Within r2SCAN+rVV10, V₃Si₂O₈ [P2₁/c, #14] (remark: the magnetic order is undecided) is found to have a net spin moment of 0.54 μ_B/atom.

Ag₂CdSnTe₃S [Cm, #8] was studied in r2SCAN+rVV10, where its theoretical density equals 5.83 g cm⁻³, its decomposition energy ΔEd (compound minus competing phases) equals 53 meV/atom and its energy of cohesion equals 2.98 eV per atom.

NaTbSe₄ [P4/nbm, #125] was studied in HSE06 (remark: 4f levels left out), where its calculated Eg equals 1.15 eV.

Sc₃SbSe₂ [C2/c, #15] was studied in r2SCAN, where its K0 equals 79 GPa.

Within r2SCAN, Pb₂SnO₆ [C2/c, #15] is found to have a mean atomic volume of 13.1 A^3/atom.

The (0001) surface of Ti3NbIn2N2 [P3m1] was studied in r2SCAN, where its NH₃ adsorption energy ΔE_ads in the molecular state from r2SCAN equals -0.93 eV.

Within HSE06, ZrGeTe4 [Cmc21] is found to have a calculated minimum direct band gap of 0.91 eV and a calculated band gap including spin-orbit coupling of 0.67 eV. As measured, it has an optical gap of 0.5 eV (roughly, an indirect gap, at room temperature, from a Tauc plot, on bulk flakes).

Within r2SCAN+rVV10, the (10-11) surface of YTc2 [P63/mmc] is found to have a WF of 3.09 eV.

Within the study of adsorption in BEEF-vdW (on RPBE's structures), Pd₃Se₈ (10-11) [R-3, #148] is found to have a BEEF-vdW ensemble uncertainty in the O adsorption energy of 0.09 eV, a Bayesian error estimate for the CO adsorption energy (BEEF-vdW) of 0.19 eV and a BEEF-vdW ensemble spread of the difference between the O* and CO* binding energies of 0.19 eV.

Within HSE06, wadsleyite (Mg2SiO4) [Imma] is found to have a calculated minimum direct band gap of 6.67 eV. When Mg2SiO4 (forsterite, olivine, Pnma) is measured, the band gap is 8.8 eV (approximate).

A neutral Cu vacancy in CuIn3P2Te2 [Cmm2] was studied in r2SCAN, where its ΔM_tot per vacancy equals 0.00 μ_B.

Within a fit to the RPA's screening (on r2SCAN's bands), ordered CuBSe₁.₅S₀.₅ [C2, #5] is found to have a range-separation parameter μ of 1.33 Å⁻¹.

Within r2SCAN+rVV10, K₃VSe₄ (110) [I-42m, #121] (remark: perhaps lowered by a distortion) is found to have a surface energy of 0.14 J m⁻².

Within HSE06, LiGeSbTe3 [P1] is found to have a calculated Eg of 0.42 eV.

Within r2SCAN+rVV10, the (331) surface of cubic Li3Bi [Fm-3m] is found to have a surface energy of 0.61 J m⁻².

Within r2SCAN, Bi₆O₅F₈ [P2₁/c, #14] is found to have a mean atomic volume of 14.8 A^3/atom.

La₁₈Mn₈GeSb₃₆ [C2, #5] was studied in r2SCAN, where its K0 equals 56 GPa.

Within r2SCAN, AgInAl₄Se₈ [F-43m, #216] is found to have a shear modulus μ of 25 GPa and a modulus of elasticity in tension of 67 GPa.

Bi₇Ga₁₆MoS₃₂ [I4, #79] was studied in r2SCAN (remark: the magnetic order is undecided), where its net spin moment equals 0.05 μ_B/atom.

Within r2SCAN+U+rVV10, Ba₂VO₄ [P2₁/c, #14] is found to have a shear modulus μ of 34 GPa and a modulus of elasticity in tension of 87 GPa.

Within r2SCAN, ErPaO₄ [P4/mmm, #123] is found to have a K0 of 218 GPa.

Within PBEsol, rocksalt dysprosium monophosphide is found to have a shear modulus μ of 64 GPa and a modulus of elasticity in tension of 156 GPa.

Within r2SCAN, BaAl₂Ge₂ (001) [Pnma, #62] is found to have a surface energy of 0.77 J m⁻².

Within r2SCAN, Sr₃Ni₄Zn₄ [I-43m, #217] is found to have a net spin moment of 0.00 μ_B/atom.

PrThCo₄ [R3m, #160] was studied in r2SCAN, where its K0 equals 94 GPa.

Within PBE0, Mg₈MnSc₁₅O₃₂ [C2/m, #12] is found to have a theoretical density of 3.60 g cm⁻³ and a decomposition energy ΔEd (compound minus competing phases) of 41 meV/atom.

Interstitial lithium in tungsten sulfide selenide (WSeS) [P-3m1, #164] was studied in a hydrogen-like model (on r2SCAN+rVV10's band mass) (remark: a hydrogen-like estimate), where its HSE06 donor ionization energy equals 0.07 eV and its deepest defect level from the nearest band edge (HSE06) equals 0.07 eV.

Within r2SCAN, MgAg₇Zn₄ [P-1, #2] is found to have a net spin moment of 0.00 μ_B/atom.

BaZn₁₁ (111) [I4₁/amd, #141] was studied in r2SCAN, where its surface energy equals 1.08 J m⁻².

TlScS2 [P63/mmc] was studied in r2SCAN, where its ΔHf equals -1.60 eV per atom.

MgSb₄Se₇ [C2/m, #12] was studied in r2SCAN+rVV10, where its mean atomic volume equals 26.9 A^3/atom.

Within the study of a molecule's splitting in DFT (r2SCAN, on a path from the gas that only a learned potential relaxed), LaZrPt (001) [P4/nmm, #129] (remark: on (001)) is found to have an energy barrier for dissociating gaseous H₂S on the surface (r²SCAN) of 0.00 eV.